formula	space group	case	method	remark	result	experimental value
full-Heusler MnCo2Al	-	+2.4% (111) biaxial strain	hybrid DFT (HSE06)	-	DOS near E_F (about ±0.2 eV) 0.329 states/eV per atom; DOS spin polarization near E_F -21.27 %; maximum local spin moment 4.042 μ_B	-
Nb3C2	R-3c	on the lattice of Zr3C2	DFT (r2SCAN)	-	DOS near E_F (about ±0.2 eV) 0.625 states/eV per atom	-
sellaite (MgF2)	-	sheared by +3% between the [001] and [110] axes	DFT (PBEsol)	-	mean nearest-neighbor separation 1.983 Å; shortest F–X distance (X in the first shell) 1.983 Å; maximum first-shell F–neighbour separation r_max 2.012 Å	-
RbKLaYO4	P2/m	-	SevenNet-0 (machine-learned potential)	-	modulus of rigidity (Hill average) 35.70 GPa; Young's modulus (Voigt–Reuss–Hill average) 91.89 GPa; maximum phonon frequency at Γ (simulation cell) 461.1 cm⁻¹; energy of mixing ΔE_mix (reference states: K2LaYO4 and Rb2LaYO4, both in space group P2/m) -0.381 meV per atom; ν_H 0.287; isotropic aggregate V_P 5.025 km s⁻¹	-
CuNiSb	P4/nmm	-	vdW-DF2	-	calculated band gap 0.00 eV	-
SnPbSi2Se6	P312	-	DFT-LDA	-	ΔH_f -0.38 eV per atom	-
A15 V3Au	Pm-3n	-1.2% biaxial strain in the (001) plane	DFT (r2SCAN)	-	crystallographic density D_x 10.42 g/cm³; mean nearest-neighbor separation 2.461 Å; shortest V–X distance (X in the first shell) 2.363 Å; maximum first-shell V–neighbour separation r_max 2.978 Å; perpendicular strain ε_⊥ along the (001) normal 0.746 %	-
W2Mo2Ru3Pt	Cmm2	-	PET-OMat-S (machine-learned potential)	-	lowest zone-center optical phonon frequency (negative if imaginary) -25.85 cm⁻¹	-
Li2SiSe3	Imm2	-	SevenNet-l3i5 (machine-learned potential)	-	atomic volume 23.4 Å^3/atom	-
HgBe3S2Se2	Cmm2	-	HISS	-	bulk modulus B 83 GPa	-
NiZrF6	Fm-3m	+1.5% biaxial strain in the (001) plane, other dimensions held	DFT (PBEsol)	-	lowest zone-center optical phonon frequency (negative if imaginary) 50.53 cm⁻¹	-
Ba2HgIn	Fm-3m	-	DFT (r2SCAN)	-	crystallographic density D_x 6.503 g/cm³; mean nearest-neighbor separation 3.658 Å; a-axis lattice constant 8.447 Å; average of the 8 shortest interatomic distances from the Hg site 3.658 Å	-
Cu2SnTe3	Imm2	+0.8% (001) biaxial strain	hybrid DFT (HSE06)	doubtful	calculated lowest direct bandgap 0.279 eV	-
LaZrNi2Ge2	P-3m1	-	DFT (PBEsol)	-	bulk resistivity at room temperature 53.4 micro-ohm cm	-
CsKPbF6	P3m1	-3% (0001) biaxial strain	DFT (PBEsol)	without LO-TO splitting	maximum zone-center phonon frequency (no LO-TO splitting) 496 cm⁻¹	-
ordered Sn0.5Ge0.5Se2	C2/m	+1.5% (100) biaxial strain	BEEF-vdW	-	lowest zone-center optical phonon frequency (negative if imaginary) 62.39 cm⁻¹	-
MgCuInTe2S	Cm	-	DFT (PBEsol)	-	bulk modulus B 51 GPa	-
ordered GaP0.8Sb0.2	I-4	-	r²SCAN+D4	-	atomic volume 21.5 Å^3/atom	-
MgBeSi2As4	I-4	-	HISS	-	atomic volume 20.9 Å^3/atom	-
Hf2TaCN2	I4/mmm	-	SCAN	-	ΔH_f -1.51 eV per atom	-
WMo2Mn	Imm2	-	optPBE-vdW	-	DOS near E_F (about ±0.4 eV) 1.148 states/eV per atom	-
GaN	-	-	AM05	-	calculated band gap 1.97 eV	band gap 3.42 eV (wurtzite, 300 K)
BaAs	P-6m2	-	PET-OMAD-S (machine-learned potential)	-	atomic volume 34.8 Å^3/atom	-
BaWO3	Pm-3m	-	DFT (r2SCAN)	-	lowest zone-center optical phonon frequency (negative if imaginary) 129.1 cm⁻¹	-
TaMo3Ni2	Fmm2	-	hybrid DFT (HSE06)	-	atomic volume 14.2 Å^3/atom	-
LiPF6	Fm-3m	-	DFT (PBEsol)	-	ΔH_f -2.78 eV per atom	LiPF6 (R-3): formation enthalpy -2296 kJ/mol (298.15 K)
RbMgBi	P4/nmm	-0.75% biaxial strain in the (110) plane	PET-OMat-S (machine-learned potential)	-	atomic volume 36.8 Å^3/atom	-
SrMgCu2Si2	P-3m1	-	hybrid DFT (HSE06)	-	atomic volume 18.5 Å^3/atom	-
MoIr2Cu	I4/mmm	-	r²SCAN-L	-	DOS near E_F (about ±0.2 eV) 0.537 states/eV per atom; Fermi velocity averaged over the Fermi surface 5.068 10⁵ m/s	-
CaO2	C2/c	-1.5% biaxial strain in the (001) plane	DFT (PBEsol)	-	lowest zone-center optical phonon frequency (negative if imaginary) 169.8 cm⁻¹; orientation-averaged phonon thermal conductivity at 300 K 13.97 W m-1 K-1; lattice thermal conductivity (κ_xx + κ_yy + κ_zz)/3 at 300 K with one isotope per element 14.17 W m-1 K-1	-
TaVSn2	I4mm	-	DFT (r2SCAN)	-	crystallographic density D_x 9.386 g/cm³; mean nearest-neighbor separation 2.778 Å; V–neighbour distance averaged over the 13 closest atoms 2.960 Å; Ta–neighbour distance averaged over the 13 closest atoms 2.973 Å	-
Kr	P63/mmc	external pressure of 1 GPa	PET-OMat-S+D3(BJ) (machine-learned potential)	-	atomic volume 41.3 Å^3/atom	-